Computed values

crystal & space group & system & theory & remark & highest optical phonon frequency at Γ [cm^-1] & observed \\
\hline
monoclinic Sb2STe2 & No. 10 & - & SevenNet-0+D3(BJ) (machine-learned potential) & without LO-TO splitting & 222 & - \\
tetragonal MnNi5Cu2 & No. 139 & - & MACE-MPA-0 (machine-learned potential) & without LO-TO splitting & 251 & - \\
TlTaF8 & Amm2 & - & PET-MAD-S 1.6 (machine-learned potential) & without LO-TO splitting & 709 & - \\
CaLaCo4As4 & P4/mmm & - & DFT-PBEsol & without LO-TO splitting & 286 & - \\
rhombohedral KBiF6 & No. 148 & - & SevenNet-l3i5 (machine-learned potential) & without LO-TO splitting & 512 & - \\
orthorhombic KCs3I4 & No. 65 & - & DFT (LDA) & without LO-TO splitting & 103 & - \\
tetragonal Ti3Mo5 & No. 123 & - & EAM (force field) & without LO-TO splitting & 268 & - \\
Cu4Al3 & C2/m & - & PET-MAD-S 1.6 (machine-learned potential) & doubtful: it relaxed to a cell whose proportions differ from the given one's by over 8%; without LO-TO splitting & 335 & - \\
CS2 & P42/mnm & at 0.5 GPa & r2SCAN+D3(BJ) & without LO-TO splitting & 1542 & CS2 (Cmce) at ambient pressure: highest zone-centre phonon = 1530 cm⁻¹ (ATR infrared) \\
CoFePdNi & P2/m & - & DFT-r2SCAN & doubtful: the cell isn't fully relaxed; without LO-TO splitting & 283 & - \\
monoclinic Pt2ZnSi2 & No. 12 & - & DFT (LDA) & without LO-TO splitting & 472 & - \\
tetragonal SrAu3Ga & No. 129 & - & DFT-PBEsol & without LO-TO splitting & 240 & - \\
orthorhombic MnFe3Co2Pd4 & No. 25 & - & PET-OMat-S (machine-learned potential) & without LO-TO splitting & 262 & - \\
orthorhombic Mg2Be2S3Te & No. 47 & - & PET-OMat-S (machine-learned potential) & without LO-TO splitting & 406 & - \\
MnPtO3 & R-3 & - & MACE-MPA-0 (machine-learned potential) & without LO-TO splitting & 571 & - \\
FeCo3 & P63/mmc & - & PET-OMat-S (machine-learned potential) & without LO-TO splitting & 276 & - \\
Pd2In3Bi & Fmm2 & - & DFT-r2SCAN & without LO-TO splitting & 184 & - \\
orthorhombic Ba7Al3O2 & No. 65 & - & DFT-PBEsol & without LO-TO splitting & 260 & - \\
orthorhombic NbMoCu3Al3 & No. 25 & - & MACE-MPA-0 (machine-learned potential) & without LO-TO splitting & 291 & - \\
hexagonal YTlSeTe & No. 187 & - & PET-OMat-S (machine-learned potential) & without LO-TO splitting & 202 & - \\
tetragonal ZnY2GeN4 & No. 121 & - & DFT (LDA) & without LO-TO splitting & 673 & - \\
CdHgZn2Te4 & Cm & - & DFT-PBEsol & without LO-TO splitting & 179 & - \\
hexagonal NaGaO2 & No. 194 & - & DFT-PBEsol & without LO-TO splitting & 650 & - \\
tetragonal MoSiC2 & No. 115 & at 5 GPa & DFT-PBEsol & without LO-TO splitting & 738 & - \\
Sr3Al2Sn4 & C2/m & - & PET-OMat-S (machine-learned potential) & without LO-TO splitting & 231 & - \\
trigonal BaHgCu2P2 & No. 164 & - & SevenNet-0 (machine-learned potential) & doubtful: it relaxed to a cell whose proportions differ from the given one's by over 8%; without LO-TO splitting & 213 & - \\
tetragonal Nb2TaAu2 & No. 139 & - & DFT-PBEsol & without LO-TO splitting & 208 & - \\
trigonal MgCdBe2Se4 & No. 156 & - & DFT-PBEsol & without LO-TO splitting & 539 & - \\
rhombohedral Cd3Zn2Te5 & No. 160 & - & SevenNet-l3i5 (machine-learned potential) & without LO-TO splitting & 169 & - \\
PtRh4 & I4/m & - & DFT-PBEsol & without LO-TO splitting & 216 & - \\
Li2PdSe2 & Cmc21 & - & DFT-PBEsol & without LO-TO splitting & 316 & - \\
tetragonal Y2Mn3OsSi4 & No. 115 & - & PET-OMat-S (machine-learned potential) & without LO-TO splitting & 408 & - \\